DFT results

According to PBEsol+SOC, ZrIrCoAl (F$\bar{4}$3m) has a density of states within about 0.2 eV of the Fermi level of 0.371 states/eV per atom, a largest spin moment on one atom of 0.957 μB and a largest orbital moment on one atom, in size of 0.016 μB. According to r²SCAN, Na2CdF6 (Fm-3m) has a density of 3.696 g/cm³, a mean distance to the nearest neighbour of 2.193 Å, a lattice constant a of 7.881 Å and a mean distance from the Na site to its 12 nearest neighbours of 2.787 Å. At the PBEsol level, K$_3$RbBeP$_2$ (R3m) shows a lowest optical phonon at the zone centre (negative if imaginary) of 53.34 cm⁻¹. At the CHGNet 0.3.0 (machine-learned potential) level, CoGe2 (Cmce) shows a lowest optical phonon at the zone centre (negative if imaginary) of 35.33 cm⁻¹. At the HSE06 level, BaHfN₂ (I-42d) (cell parameters taken from BaTiN₂) shows a calculated smallest direct gap of 3.496 eV. In the lab, unstrained BaHfN2 (P4/nmm) shows a smallest direct gap of 2.18 eV (298 K, diffuse reflectance). At the GW (G0W0 from r2SCAN) level, In2GaAl2N5 (Cm) shows a calculated band gap of 2.38 eV. At the PBEsol level, InAl$_2$Bi$_3$ (Imm2) shows a shear modulus (Hill average) of 19.28 GPa, a Young's modulus (Hill average) of 49.91 GPa, a Poisson's ratio (Hill average) of 0.294, a longitudinal speed of sound in a polycrystal of 3.189 km/s, a transverse speed of sound in a polycrystal of 1.721 km/s and an elastic Debye temperature of 176.8 K. At the r2SCAN+rVV10 level, SrNiLiGa (R3m) shows a volume of 20.6 Å³/atom. According to r2SCAN+rVV10, MoPt$_2$Se$_4$Te$_2$ (C2/m) has a bulk modulus of 46 GPa. At the HSE06 level, VIrSn (F$\bar{4}$3m) shows a calculated band gap of 1.27 eV. At the MACE-MPA-0 (machine-learned potential) level, Ta$_4$Mo (R$\bar{3}$m) shows an elastic constant C44 of 64.11 GPa, a Poisson's ratio (Hill average) of 0.386, a longitudinal speed of sound in a polycrystal of 4.390 km/s, a transverse speed of sound in a polycrystal of 1.889 km/s and an elastic Debye temperature of 244.1 K. At the MACE-MPA-0 (machine-learned potential) level, FeCoNi2 (P4/mmm) (+2% biaxial strain in the (001) plane) shows an energy relative to the unstrained cell of 7.598 meV/atom and a mean in-plane stress, positive in tension of 5.116 GPa.